DFT results

PBE gives NiRuF₆ [R-3, no. 148] a volume of 12.9 Å^3/atom.
r2SCAN predicts that perovskite LuGaO3 [Pnma] has a volume of 10.7 Å^3/atom.
PBE predicts that NpPd2Al3 [P6/mmm] has a volume of 17.9 Å^3/atom.
LAK predicts that CsKNaP [P-6m2] has a volume of 34.8 Å^3/atom.
optB86b-vdW predicts that P₂S₂I₄ [C2/m, no. 12] has a volume of 33.9 Å^3/atom.
r²SCAN+U gives Sr₂ZnWO₆ (strontium zinc tungstate) [C2/m, no. 12] (spin polarisation off) a volume of 12.5 Å^3/atom. In experiments on Sr2ZnWO6 (Fm-3m), the volume is 12.59 Å³/atom (diffraction).
r2SCAN gives Sc₄Hf₄Ni₂Al₉ [P-6m2, no. 187] a volume of 17.5 Å^3/atom.
r2SCAN predicts that RbCrO₂ [R-3m, no. 166] has a volume of 13.0 Å^3/atom.